Calculated properties

Within r2SCAN, GaSiPN₄ in R3̄, no. 148 is found to have a magnetization M of 0.00 μ_B/atom.
SnAs in C2/m was studied in r2SCAN, where its modulus of rigidity equals 17 GPa and its E equals 42 GPa.
Within r2SCAN+rVV10, Pt₃Tl₂Sb₂O₁₂ in C2/m, no. 12 is found to have a magnetization M of 0.00 μ_B/atom.
Zn2GeSiAs4 in P2221 was studied in HSE06, where its magnetization M equals 0.00 μ_B/atom.
Within r2SCAN, LuO₄N(310) in I4̄, no. 82 (remark: perhaps lowered by a distortion) is found to have a surface energy γ of 0.29 J/m².
Pd3P4S2 in Pbca was studied in r2SCAN+rVV10, where its enthalpy of formation equals -0.49 eV/atom.
Y₄SbTe₃ in P3̄m1, no. 164 was studied in r2SCAN, where its ρ equals 6.02 g/cm3, its energy relative to the most stable decomposition products equals -3 meV per atom, its cohesive energy equals 4.77 eV/atom and its density of states at the Fermi level equals 0.43 per eV per atom.
Ga₂BeO₄(100) in I4̄2d, no. 122 was studied in r2SCAN, where its surface energy γ equals 1.53 J/m².
ZrSiO4 in I41/amd (temperature: 300, grain: 20) was studied in r2SCAN, where its κ_L along c at 300 K (r2SCAN-BTE) equals 24.16 W/(m·K). When it is measured, the thermal conductivity is 4.05 W/(m K) (zircon, single crystal, along c, 311 K, natural mineral, high vacuum apparatus).
Nb₈Ca₇O₂₄ in Pm, no. 6 (wavelength: 633, thickness: 10) was studied in r2SCAN, from the optical spectrum, where its plasma frequency ω_p of the free electrons equals 3.66 eV.
ZrTiO4 in P2/c was studied in r2SCAN, where its ρ equals 5.30 g/cm3 and its cohesive energy equals 7.15 eV/atom. In experiments on ZrTiO4 (orthorhombic, Pbcn), the density is 5.06 g/cm³.
TaLuO₄ in I4₁/a, no. 88 was studied in r2SCAN, where its volume per atom equals 11.9 Å3/atom. Experiment gives TaLuO4 (P2/c) a volume of 11.92 Å³/atom (diffraction).
MoYN₂(012) in Pnma, no. 62 was studied in r2SCAN, where its surface energy γ equals 1.83 J/m².
Ti₃Ga₃Na₄O₁₂Cl in P4̄3n, no. 218 was studied in r2SCAN, where its bulk modulus B_0 equals 45 GPa.
Within r2SCAN, GaOs₂ReGe₄ in Pnn2, no. 34 is found to have a bulk modulus B_0 of 200 GPa.
Within r2SCAN+D4, Sc₂Hg₉Ge₄F₂₄(0001) in P3̄, no. 147 is found to have a surface energy γ of 0.27 J/m².
Within HSE06, NbRbS₂ in P6̄m2, no. 187 is found to have a computed VBM–CBM gap of 0.99 eV.
Within G₀W₀@r2SCAN, Hg₂GeTe₄ in I4̄2m, no. 121 (start: r²SCAN, carriers: electrons) is found to have a G0W0 electron effective mass along the lightest direction of 0.10 mₑ, a m_e* (G0W0, heaviest direction) of 0.26 mₑ, an assured electron density-of-states effective mass (G0W0) of 0.13 mₑ, a G₀W₀ conduction-band complexity factor of 1 and an assured electron complexity factor (G0W0) of 1.
Within r2SCAN+U, Ni₄MgO₈ in R3̄m, no. 166 is found to have a maximum on-site magnetic moment of 1.70 μ_B, a spontaneous magnetization of 0.00 T and an E(lowest non-FM order) − E(FM) of -5 meV per magnetic atom.
Within r2SCAN, from the Fermi surface, NbTiCa₂O₆ in P2₁/c, no. 14 is found to have an average plasma frequency ω_p of 3.17 eV.
Within a symmetry test for polarity (on r2SCAN+U's structure), MoO3-II in P21/m is found to have a theoretical polarization switching field of 0 MV/cm.
ZnTa2O6 in P42212 was studied in r2SCANh (remark: without LO-TO splitting), where its ω_max(Γ) equals 946 1/cm.
Within HSE06, K8Sr4Hg4BiSb3As4 in Pm is found to have a computed minimum direct band gap of 0.36 eV.
Within r2SCAN, Bi₄La₃Li₃(211) in I4̄3d, no. 220 is found to have a surface energy γ of 0.51 J/m².